DFT results

According to r2SCAN, orthorhombic Mn2Ba2AsP3 (Imm2, #44) has a density ρ of 4.80 g cm⁻³, a formation energy ΔEcp relative to the most competing phases of 61 meV/atom and a cohesive energy per atom of 3.92 eV atom⁻¹.

At the PBE level, orthorhombic Ir3La2Si2 (Cmcm, #63) shows a net magnetization of 0.00 Bohr magnetons per atom.

At the r2SCAN level, orthorhombic La3Ca3Sb4 (Cmmm, #65) shows a formation energy from the elements of -1.23 eV atom⁻¹.

Measurements on HgLi3 (Fm-3m) find a volume of 17.65 Å³/atom (diffraction). At the r2SCAN level, tetragonal HgLi3 (I4/mmm, #139) shows an atomic volume of 17.3 Å³ per atom.

At the r2SCAN+U level, orthorhombic V7O8 (Amm2, #38) shows a largest atom-resolved magnetic moment of 2.18 μB, a magnetisation μ0M of 0.00 T and an energy gain of the FM state over the most stable alternative spin configuration of -219.4 meV per magnetic atom.

According to r2SCAN+U fit to orders, Monte Carlo, perovskite samarium manganite has a Curie temperature TC by total-energy mapping of 131 K.

At the r2SCAN level, hexagonal Bi5Ti3Ba (P6/mmm, #191) shows a calculated energy band gap of 0.00 eV.

According to r2SCAN+U, monoclinic MoAgO2F4 (C2/m, #12) has a net magnetization of 0.12 Bohr magnetons per atom.

According to r2SCAN+rVV10, rhombohedral CaBa4S5 (R-3m, #166) has a net magnetization of 0.00 Bohr magnetons per atom.

At the r2SCAN level, orthorhombic TiCrNaO4 (Pmma, #51) shows a B0 of 88 GPa.

At the PBE level, orthorhombic CrV2BC2 (Cmcm, #63) shows a shear modulus G of 210 GPa and a Young modulus of 511 GPa.

At the r2SCAN+rVV10 level, PbIn2Te4 (P-3m1) shows a calculated energy band gap of 0.67 eV.